First-principles data

At the PBEsol level, SrCaPb2O6 [P4/mmm] (remark: doubtful: it includes the strain energy of another functional's geometry) shows a formation energy of -1.60 eV per atom. According to PBE, Al2CS [R-3m] (-1% uniaxial strain along [1-100]) has a calculated Eg of 0.00 eV. At the r2SCAN+D3(BJ) level, YI [P-3m1] shows a lowest optical phonon frequency at Γ (imaginary shown as negative) of 27.22 cm⁻¹. At the PBE level, wurtzite ZnSe [P63mc] shows a V/N of 23.7 Å³/atom. Experiment gives it a volume of 22.39 Å³/atom (diffraction). According to HSE06@PBE, Ga4As3P [Cm] (-1% biaxial strain in the (001) plane) has a calculated Eg of 1.50 eV. In the lab, Ga4As3P (alloy, F-43m) shows a band gap of 1.72 eV (film, photoluminescence). At the PBE level, Ba3ZrSn2O9 [P-3m1] shows a bulk modulus of 140 GPa. At the r2SCAN level, AgGaSeTe [Cm] (-2.4% uniaxial strain parallel to [001]) shows a first-shell Te bond distance (max.) of 3.256 Å. At the LAK level, AlW3 [Fm-3m] (remark: doubtful) shows a mean Fermi velocity ⟨vF⟩ of 4.440 10⁵ m/s. At the PBEsol level, TiNbSiGe [Pmmm] shows a formation energy of -0.45 eV per atom. At the r2SCAN level, CuInSn2 [P-6m2] (remark: doubtful) shows a D(E) averaged from about 0.2 eV below to about 0.2 eV above EF of 0.398 states/eV per atom. According to rev-vdW-DF2, H2SeO4 [P212121] (+0.5% uniaxial strain parallel to [010]) has a V/N of 11.3 Å³/atom. When unstrained H2SeO4 (P212121) is measured, the volume is 11.54 Å³/atom (diffraction). According to PBE, TiAl4 [R-3m] has a V/N of 16.7 Å³/atom. At the r2SCAN level, ellisite (Tl3AsS3) (under an applied pressure of 6 GPa) shows a unit-cell edge length a of 9.178 Å, a unit cell dimension c of 6.725 Å, a mass per unit volume of 7.964 g/cc, an average nearest-neighbor distance ⟨dNN⟩ of 2.552 Å, a d_min(S–first shell) of 2.236 Å and a first-shell S bond distance (max.) of 2.236 Å. Experimentally, Tl3AsS3 (R3m) at ambient pressure has a = 9.571, c = 6.989 Å (single crystal, single-crystal diffraction). Experimentally, Tl3AsS3 (ellisite, R3m) at ambient pressure has a density of 7.18 g/cm³ (calculated from X-ray cell). At the AM05 level, Ba2ZrSnO6 [P4/mmm] (on the lattice of Pb2ZrSnO6) shows a calculated Eg^dir of 2.994 eV. Experimentally, unstrained BaZr0.5Sn0.5O3 (alloy, Pm-3m) has a band gap of 4.2 eV (UV-vis diffuse reflectance at room temperature). According to PET-OMat-S (machine-learned potential), Zn4S2SeTe [P3m1] has a formation energy of -0.65 eV per atom. According to PBEsol, In2Ga2Al3Sb7 [I-4m2] has a V/N of 30.5 Å³/atom.